DFT results

compound & symmetry & system & expt. & theory & remark & CBM effective mass [m_e] \\
\hline
α-AgSbS2 & #15 & - & - & PBE & - & 0.60 \\
brookite (TiO2) & - & - & TiO2 (anatase, I41/amd): electron mass 1 m_e (single crystal) & LAK & - & 1.60 \\
Zn4MgS3Se2 & #160 & -1.6% (0001) biaxial strain & - & rSCAN & - & 0.19 \\
ZrSi2O6 & #21 & - & - & PBE & - & 0.64 \\
AlB3N3As & Pmm2 & - & - & revPBE+D3(BJ) & - & 0.58 \\
Sc2Ge2Se5 & #164 & - & - & rev-vdW-DF2 & - & 0.24 \\
cubic Rb2SiF6 & #225 & -0.5% uniaxial strain parallel to [001] & - & r²SCAN & - & 0.54 \\
zincblende CdS & - & - & CdS (phase not stated): electron mass 0.21 m_e (averaged effective mass) & r²SCAN & - & 0.15 \\
Zn4CdS5 & #119 & +1% (110) biaxial strain & - & PBE & - & 0.16 \\
Sr2HfTiO6 & I4/m & -1% biaxial strain in the (001) plane & - & PBEsol & doubtful & 0.79 \\
InYN2 & #166 & - & - & PBEsol & - & 0.16 \\
BaSrZr2O6 & Amm2 & +4.5% biaxial strain in the (001) plane & - & PBE & - & 0.48 \\
ZnCdF4 & - & 2D sheet, uniaxial strain of +2.4% parallel to the shortest primitive vector & - & PBEsol & - & 0.55 \\
VYMg2O6 & #9 & - & - & PBE & doubtful & 5.82 \\
SnHfO3 & R-3 & -4.5% biaxial strain in the (0001) plane & - & optB88-vdW & - & 0.91 \\
SnPbBr4 & P2/m & - & - & LDA & - & 0.37 \\
Ca2Sr2As2O & #35 & - & - & r²SCAN & - & 0.30 \\
Nb2ZnCdO7 & #5 & - & - & PBEsol & doubtful & 1.96 \\
Pb7S4Se3 & #166 & - & - & AM05 & doubtful: the gap is so narrow that the bands may be inverted & 0.11 \\
BiAuNF & #156 & - & - & optB88-vdW & - & 0.44 \\
Al5GaAs6 & #156 & - & - & r²SCAN & - & 0.33 \\
cubic perovskite TiSrO3 & - & - & electron mass 1.5 mₑ (a cyclotron mass, at a low temperature, by quantum oscillations, on electron-doped single crystals) & TPSS & - & 0.56 \\
Zn3Mg2O5 & #8 & biaxially strained by -1.5% in the (001) plane, cell otherwise fixed & - & r²SCAN & - & 0.28 \\
Li7SbO6 & #146 & shear strain of +1.2% between the [1-100] and [11-20] directions & - & PBEsol & - & 0.65 \\